Computed values

Al in Fm-3m
functional: LDA
volume per atom: 16 Å³ per atom
experiment: volume 16.41 Å³/atom (diffraction)